DFT results

Q: What does PBE give for quaternary Heusler SnNiCoMn?
A: The cell volume per atom is 14 Å^3/atom.

Task: estimate the HSE06 result for KPdF3 in I4/mcm.
Answer: cell volume per atom 16 Å^3/atom

Q: What does PBE give for CrLa2BaS5 in I4/mcm?
A: The cell volume per atom is 24 Å^3/atom.

Q: What does r2SCAN+rVV10 give for InNaTe2 in R-3m?
A: The cell volume per atom is 30 Å^3/atom.
In experiments on InNaTe2 (I4/mcm), the volume is 31.53 Å³/atom (diffraction).

Q: What does r2SCAN give for Os3Mo2Ti3 in R3m?
A: The cell volume per atom is 15 Å^3/atom.

Q: What does PBE give for lead iodide (PbI2) in P4/mmm?
A: The cell volume per atom is 47 Å^3/atom.
In experiments on PbI2 (R-3m), the volume is 41.84 Å³/atom (diffraction).

Q: What does r2SCAN give for GdZnSi in I-4m2?
A: The cell volume per atom is 20 Å^3/atom.

Q: What does r2SCAN+U give for uranyl chloride (UO2Cl2) in Pnma?
A: The cell volume per atom is 22 Å^3/atom.
Experimentally, UO2Cl2 (Pnma) has a volume of 20.99 Å³/atom (diffraction).

Task: estimate the PBE result for InPtHfLi in F-43m.
Answer: cell volume per atom 17 Å^3/atom

Q: What does r2SCAN give for SrAl2O4 in R-3?
A: The cell volume per atom is 14 Å^3/atom.
In the lab, SrAl2O4 (P21) shows a volume of 13.71 Å³/atom (diffraction).

Task: estimate the r2SCAN result for IrZr2 in I4/mcm.
Answer: cell volume per atom 20 Å^3/atom

Task: estimate the r2SCAN result for cadmium orthosilicate (Cd2SiO4) in Fddd.
Answer: cell volume per atom 13 Å^3/atom

Q: What does HSEsol give for CdLi2SiS4 in I-4?
A: The cell volume per atom is 20 Å^3/atom.

Task: estimate the r2SCAN+rVV10 result for IrBiS3 in R-3.
Answer: cell volume per atom 22 Å^3/atom

Q: What does r2SCANh give for BiCs4O3I in R3m?
A: The cell volume per atom is 36 Å^3/atom.

Q: What does r2SCAN give for rubidium sulfide (Rb2S) in Pbcm?
A: The cell volume per atom is 38 Å^3/atom.
In the lab, Rb2S (Fm-3m) shows a volume of 37.31 Å³/atom (diffraction).

Q: What does rev-vdW-DF2 give for PtSnBr6 in P1?
A: The cell volume per atom is 31 Å^3/atom.

Q: What does r2SCAN+rVV10 give for TlNa4Cl5 in Cmcm?
A: The cell volume per atom is 24 Å^3/atom.

Task: estimate the r2SCAN result for Co7Fe2Y3 in R-3m.
Answer: cell volume per atom 15 Å^3/atom

Q: What does r2SCAN give for Co4Si in R-3m?
A: The cell volume per atom is 11 Å^3/atom.

Task: estimate the PBEsol result for NiHfS2 in P3m1.
Answer: cell volume per atom 16 Å^3/atom

Q: What does PBE give for ScAgP2S6 in P-31c?
A: The cell volume per atom is 25 Å^3/atom.
In experiments on ScAgP2S6 (P-31c), the volume is 21.28 Å³/atom (diffraction).

Q: What does PBE give for yttrium(III) selenide (Y2Se3) in R-3m?
A: The cell volume per atom is 31 Å^3/atom.

Task: estimate the r2SCAN result for Au4PdEu in R3m.
Answer: cell volume per atom 20 Å^3/atom

Task: estimate the PBE result for NiPdS2 in P42/m.
Answer: cell volume per atom 16 Å^3/atom

Q: What does r2SCAN give for ordered Na2Se0.75S0.25 in Pm-3m?
A: The cell volume per atom is 25 Å^3/atom.

Q: What does r2SCAN give for GaGe2 in Imm2?
A: The cell volume per atom is 23 Å^3/atom.

Q: What does r2SCAN+D4 give for TaAuCl7 in C2?
A: The cell volume per atom is 29 Å^3/atom.

Task: estimate the r2SCAN+D4 result for SbBrCl4 in Pmmn.
Answer: cell volume per atom 32 Å^3/atom

Task: estimate the r2SCAN result for ThCu2Ba2S5 in C2/m.
Answer: cell volume per atom 24 Å^3/atom
Experiment gives it a volume of 23.49 Å³/atom (100 K, diffraction).

Q: What does r2SCAN+rVV10 give for Cu4SrP2 in P42/mnm?
A: The cell volume per atom is 15 Å^3/atom.

Q: What does r2SCAN+rVV10 give for ThY2CaTe6 in Pmc21?
A: The cell volume per atom is 31 Å^3/atom.